[optB88-vdW] HfZr4TiN6 (hafnium zirconium titanium nitride) in #99: density of states within about 0.4 eV of the Fermi energy = 0.359 states/eV per atom
[PBEsol] NbNi3 in Fmmm: density of states within about 0.4 eV of the Fermi energy = 0.514 states/eV per atom, Hill shear modulus = 99.23 GPa, aggregate Young's modulus Y (VRH) = 260.8 GPa, ω_max(Γ) of the simulation cell = 266.9 1/cm, Poisson's ratio νH in the Hill approximation = 0.314, longitudinal acoustic velocity (polycrystalline average) = 6.245 km s⁻¹
[r2SCAN] Ba3GaO5 in I4/mcm: density of states within about 0.4 eV of the Fermi energy = 1.041 states/eV per atom
[r2SCAN] Ta-Mo compound Ta4Mo in #2: density of states within about 0.4 eV of the Fermi energy = 0.948 states/eV per atom
[LDA] Nb2Ni4Al3Ge3 (niobium nickel aluminum germanide) in #139: density of states within about 0.4 eV of the Fermi energy = 0.382 states/eV per atom
[WC+SOC] Ta-Nb-Mo compound Ta4Nb7Mo in #139: density of states within about 0.4 eV of the Fermi energy = 1.256 states/eV per atom
[r2SCAN] Zr-Nb-Pd compound Zr3NbPd8 in #12: density of states within about 0.4 eV of the Fermi energy = 0.481 states/eV per atom
[HSE06] Zr2S (zirconium sulfide) in #63: density of states within about 0.4 eV of the Fermi energy = 0.347 states/eV per atom
[MS-B86bl] Y6InBiO2 in Fm-3m: density of states within about 0.4 eV of the Fermi energy = 0.855 states/eV per atom, ΔE_mix vs. Pm-3m Y3InO and Pm-3m Y3BiO = 3.690 meV atom⁻¹
[MS-B86bl] CGe4SiSn2 in #6: density of states within about 0.4 eV of the Fermi energy = 0.199 states/eV per atom
[optB88-vdW] Hf4TaNbC6 (hafnium tantalum niobium carbide) in #12: density of states within about 0.4 eV of the Fermi energy = 0.244 states/eV per atom
[r2SCAN] hcp Ca in P63/mmc: density of states within about 0.4 eV of the Fermi energy = 1.288 states/eV per atom, elastic constant C11 = 25.89 GPa, elastic constant C12 = 16.56 GPa, elastic constant C33 = 40.92 GPa, elastic constant C44 = 4.73 GPa, ω_max(Γ) of the simulation cell = 157.3 1/cm
[PBEsol] AsCu3S4 in #215: density of states within about 0.4 eV of the Fermi energy = 0.384 states/eV per atom
[N12] HfV4Se10 (hafnium vanadium selenide) in #164: density of states within about 0.4 eV of the Fermi energy = 0.745 states/eV per atom, spin polarization near EF = 38.70 %, largest atomic spin magnetic moment = 0.955 μB
[WC] Zr-Sc-In-Al compound ZrSc3In2Al2 in #107: density of states within about 0.4 eV of the Fermi energy = 0.841 states/eV per atom
[PBEsol] Zr-Sc-Ag-Ga compound ZrScAg2Ga2 in #12: density of states within about 0.4 eV of the Fermi energy = 0.675 states/eV per atom, ω_max(Γ) of the simulation cell = 245.8 1/cm, ΔE_mix vs. P63/mmc ScAgGa and P63/mmc ZrAgGa = 2.179 meV atom⁻¹
[HISS] AsGa6N2P3 in #156, +3% (0001) biaxial strain: density of states within about 0.4 eV of the Fermi energy = 0.021 states/eV per atom, E_strained − E_unstrained = 21.75 meV atom⁻¹, average in-plane stress (tensile positive) = 6.401 GPa
[optPBE-vdW] Ta-V-Nb-Ru compound TaVNbRu in #74: density of states within about 0.4 eV of the Fermi energy = 0.704 states/eV per atom, ΔE_mix vs. P4/mmm Ta2NbRu and P4/mmm V2NbRu = 40.78 meV atom⁻¹
[PBEsol] spinel MgV2O4 in Fd-3m, +3% biaxial strain in the (001) plane (remark: not the ground state): density of states within about 0.4 eV of the Fermi energy = 0.591 states/eV per atom, spin polarization near EF = 80.41 %, largest atomic spin magnetic moment = 1.546 μB, E_strained − E_unstrained = 5.554 meV atom⁻¹, average in-plane stress (tensile positive) = 2.264 GPa; vs expt.: MgV2O4 (Fd-3m): ordered moment 0.47 μB (for V, the component along c, at a low temperature, by neutron diffraction, on a single crystal)
[OFR2] Mn-Ga compound MnGa4 in #229: density of states within about 0.4 eV of the Fermi energy = 0.301 states/eV per atom, largest atomic spin magnetic moment = 1.425 μB; vs expt.: ordered moment 0.8 μB (cubic PtHg4 type, for Mn, 1.5 K, neutron powder diffraction)
[HSE06] Pt-Zn-Al compound Pt2ZnAl in #123: density of states within about 0.4 eV of the Fermi energy = 0.202 states/eV per atom, ω_max(Γ) of the simulation cell = 308.6 1/cm
[LDA] Y-Ni-Al compound YNi3Al4 in #229: density of states within about 0.4 eV of the Fermi energy = 0.940 states/eV per atom, ω_max(Γ) of the simulation cell = 444.3 1/cm
[r2SCAN] Li-In-Mn-Sn compound LiIn3Mn4Sn4 in #107: density of states within about 0.4 eV of the Fermi energy = 0.425 states/eV per atom, spin polarization near EF = -18.89 %, ω_max(Γ) of the simulation cell = 321.7 1/cm, largest atomic spin magnetic moment = 3.930 μB
[r2SCAN] HfCo2In in Immm: density of states within about 0.4 eV of the Fermi energy = 0.629 states/eV per atom, spin polarization near EF = -5.14 %, ω_max(Γ) of the simulation cell = 219.7 1/cm, largest atomic spin magnetic moment = 0.885 μB